Computed values

Q: What does PBEsol+DMFT give for K2NiF4-type O4RuSr2?
A: The largest lasting moment of a d shell in the paramagnet is 0.838 μB, the largest instantaneous moment of a d shell is 1.732 μB and the mass enhancement of the quasiparticles is 1.915.

Q: What does r2SCAN+rVV10 give for manganese at the nickel position in hexagonal Ni2SrZn3 (P6/mmm, hexagonal) (on 1 of 12 sublattice sites)?
A: The density of states within about 0.4 eV of the Fermi level is 0.502 states/eV per atom, the spin polarisation near the Fermi level is -5.99 %, the net spin moment of the cell is 3.313 μB and the largest spin moment on one atom is 3.909 μB.

Q: What does r2SCAN+rVV10 give for copper at the niobium position in cubic Ir3Nb (Pm-3m, cubic) (on 1 of 8 sublattice sites)?
A: The substitution energy is 3.4 eV.

Q: What does r2SCAN+SOC give for yttrium at the scandium position in tetragonal Cu5ScSn2 (P4/mmm, tetragonal) (on 1 of 4 sublattice sites)?
A: The density of states within about 0.4 eV of the Fermi level is 0.313 states/eV per atom.

Q: What does r2SCAN+D3(BJ)-ATM give for Sc4Zr5 (I4/mmm)?
A: The theoretical band gap is 0.0 eV.

Q: What does BEEF-vdW give for the (100) surface of MnAu3 (I4/mmm) (4.0 Å film)?
A: The work function is 5.1 eV.

Task: estimate the TM result for L10 FePt (P4/mmm, tetragonal).
Answer: density of states within about 0.4 eV of the Fermi level 0.697 states/eV per atom, spin polarisation near the Fermi level -44.31 % and largest spin moment on one atom 3.011 μB
In experiments on it, the ordered moment is 2.8 μB (for Fe, by neutron diffraction, on a bulk sample).

Q: What does HSE06 give for LuWO4 (P2/c)?
A: The density of states within about 0.4 eV of the Fermi level is 0.227 states/eV per atom.